Simulation summary

crystal & space group & system & experimental value & theory & remark & result \\
\hline
tetragonal LaRu$_2$SiAs & I4mm & - & - & MS-B86bl & - & calculated band gap 0.00 eV \\
hexagonal NbMoSi & P$\bar{6}$2m & - & - & r2SCAN & - & room-temperature resistivity 63.8 μΩ·cm \\
cubic Ir$_2$Si & Fm$\bar{3}$m & - & - & TM & - & volume 14.6 Å³/atom \\
monoclinic ordered CdSe$_{0.25}$Te$_{0.75}$ & Pm & under biaxial strain of -1% in the (001) plane & - & HSE06 & - & volume 33.4 Å³/atom \\
tetragonal Nb$_4$Rh & I4/m & - & - & r2SCAN & - & volume 17.1 Å³/atom \\
triclinic In$_2$Si$_2$S$_3$O$_3$ & P1 & uniaxial strain ∥ [001]: -2% & - & HSE06 & - & calculated minimum direct band gap 2.842 eV; E(ε) − E(0) 2.065 meV/atom; uniaxial stress (tension positive) -1.969 GPa \\
AgAuCaGeTe4 & I-4 & - & - & LDA & - & volume 31.7 Å³/atom \\
MgZnSi & F-43m & - & - & PET-OMAD-S (machine-learned potential) & - & polycrystalline longitudinal elastic wave velocity v$_l$ 5.383 km s⁻¹; polycrystalline shear wave velocity 2.624 km s⁻¹; Debye temperature (elastic) 337.9 K \\
monoclinic ordered Ge$_{0.625}$Si$_{0.375}$ & Pm & under biaxial strain of +2.4% in the (001) plane & - & PBEsol & without LO-TO splitting & highest Γ-point phonon frequency 385 cm-1 \\
tetragonal NbMoPd & P4/nmm & under biaxial strain of -2% in the (001) plane & - & PBEsol+SOC & - & calculated band gap 0.00 eV \\
VWCN & P3m1 & -0.8% uniaxial strain along [11-20] & - & r2SCAN & - & density of states N(E) averaged over approximately E$_F$ ± 0.2 eV 0.177 states/eV per atom; average Fermi velocity 2.843 10⁵ m/s; E(ε) − E(0) 1.170 meV/atom; uniaxial stress (tension positive) -5.016 GPa \\
monoclinic Ni$_5$Pd$_3$Ag$_2$ & C2 & - & - & BLYP & doubtful: it includes the strain energy of another functional's geometry & formation energy referenced to the Immm phases of Pd$_4$Ag and Ni$_4$Ag 33.95 meV/atom \\
rhombohedral Sc$_2$InSb & R$\bar{3}$m & - & - & PBEsol & - & Debye temperature (elastic) 238.1 K \\
tetragonal Na$_2$HgSiSe$_4$ & I$\bar{4}$2m & - & - & r2SCAN & - & volume 24.2 Å³/atom \\
coesite (SiO$_2$) & C2/c & - & volume = 12.71 Å³/atom (diffraction) & non-SCC DFTB (tight binding) & - & volume 11.0 Å³/atom \\
monoclinic Na$_2$Te$_5$ & C2/m & - & - & r2SCAN & - & lowest zone-center optical phonon frequency (negative if imaginary) -30.52 cm-1 \\
tetragonal TiIr$_2$Cu & P4/mmm & - & - & r2SCAN & - & density of states N(E) averaged over approximately E$_F$ ± 0.2 eV 0.832 states/eV per atom; average Fermi velocity 2.971 10⁵ m/s; polarization-averaged intraband plasma energy 4.494 eV; intraband plasma energy for polarisation parallel to the basal plane 4.950 eV; Drude plasma frequency for light polarized along c 3.402 eV; (ρλ)_avg over directions 9.400 10⁻¹⁶ Ω m² \\
orthorhombic CrRh$_5$ & Cmmm & - & - & PBEsol & - & bulk modulus K 282 GPa \\
tetragonal NaCd$_2$GaO$_4$ & I$\bar{4}$2m & - & - & PBEsol & - & average electron effective mass 0.19 m_e \\
trigonal InB$_2$P$_3$ & P3m1 & - & - & HSE06 & - & volume 15.8 Å³/atom \\
monoclinic ordered Sr$_{0.5}$Ca$_{0.5}$AlSiO$_4$F & C2 & under biaxial strain of -0.75% in the (010) plane & - & HSE06 & - & calculated minimum direct band gap 7.229 eV \\
Mg2Zn2STe3 & Pmm2 & +3% uniaxial strain along [100] & - & r2SCAN+D4 & - & calculated minimum direct band gap 1.762 eV \\
hexagonal Ba$_2$PdAuP$_2$ & P$\bar{6}$m2 & - & - & HSE06 & - & Hill-averaged shear modulus G$_H$ 32.20 GPa; polycrystalline Young's modulus (Hill) 83.32 GPa; C11 125.0 GPa; C12 66.68 GPa; C13 32.77 GPa; C33 103.0 GPa \\
orthorhombic ordered Ga$_2$S$_2$Te$_{0.5}$Se$_{0.5}$ & Imm2 & - & - & LDA & - & volume 23.9 Å³/atom \\